{"compound": "Mg4La4BiSb3O2", "space_group": "Amm2", "method": "r2SCAN+D3(BJ)-ATM", "volume [Å³ per atom]": 23}
{"compound": "PuGa2", "space_group": "P6/mmm", "method": "DFT-LDA", "remark": "doubtful: it relaxed to a cell whose proportions differ from the given one's by over 8%", "formation energy [eV per atom]": -0.4, "experiment": "formation enthalpy = -189.9 kJ/mol (solution calorimetry)"}
{"compound": "CeGa", "space_group": "Pm-3m", "method": "OFR2", "density of states within about 0.2 eV of the Fermi level [states/eV per atom]": 1.203, "mean Fermi velocity [10⁵ m/s]": 1.402, "spin polarisation near the Fermi level [%]": 72.64, "largest spin moment on one atom [μB]": 0.729}
{"compound": "Rh2Ni7", "space_group": "Fmmm", "method": "r2SCAN meta-GGA", "volume [Å³ per atom]": 11}
{"compound": "CaTiSe3", "space_group": "Pm-3m", "method": "TASK", "reflectance at 589 nm [%]": 57.81, "refractive index at 589 nm": 3.340, "extinction coefficient at 589 nm": 3.582, "refractive index at 193 nm": 1.276, "extinction coefficient at 193 nm": 0.924}
{"compound": "SrTiO3", "space_group": "P4mm", "method": "HSE06 hybrid DFT", "calculated band gap [eV]": 3.4, "experiment": "SrTiO3 (Pm-3m): band gap = 3.2 eV (bulk)"}
{"compound": "C6H4ClNO2", "space_group": "P1", "system": "under an applied pressure of 2 GPa", "method": "GLLB-SC", "calculated smallest direct gap [eV]": 4.624}
{"compound": "SrCaTiO4", "space_group": "Cmcm", "system": "constrained to the SrCaGeO4 lattice", "method": "r2SCAN meta-GGA", "mean distance to the nearest neighbour [Å]": 2.034, "mean distance from the Ti site to its 6 nearest neighbours [Å]": 1.920}
{"compound": "CuAgGa2Se4", "space_group": "C2", "method": "r2SCAN meta-GGA", "lattice constant a [Å]": 8.180, "lattice constant b [Å]": 11.15, "lattice constant c [Å]": 5.785, "density [g/cm³]": 5.578, "mean distance to the nearest neighbour [Å]": 2.451}
{"compound": "C4H4I2ZnN2", "space_group": "C2/c", "method": "HSE06+D3(BJ)", "remark": "doubtful: it includes the strain energy of another functional's geometry", "formation energy [eV per atom]": -0.2}
{"compound": "ScHfN", "space_group": "P-6m2", "method": "rMS-RPBEl", "density of states within about 0.2 eV of the Fermi level [states/eV per atom]": 0.376}
{"compound": "Mg2Sc6N", "space_group": "Fm-3m", "method": "DFT (PBEsol)", "formation energy [eV per atom]": -0.5}
{"compound": "Ag2CdGeTe3S", "space_group": "Cm", "system": "Cm atomic arrangement with 67% mixed pairs", "method": "DFT (PBEsol)", "energy relative to the P1 order with 67% unlike pairs [meV/atom]": 3.183}
{"compound": "Ti2Ir2Zn", "space_group": "P4/mbm", "system": "constrained to the Hf2Ir2Zn lattice", "method": "AM05", "density of states within about 0.2 eV of the Fermi level [states/eV per atom]": 0.836}
{"compound": "CoCuSn2", "space_group": "P-3m1", "method": "PET-OMat-S (machine-learned potential)", "volume [Å³ per atom]": 18}
{"compound": "Zr5Cu3", "space_group": "P4/mmm", "method": "LAK", "density of states within about 0.2 eV of the Fermi level [states/eV per atom]": 0.798}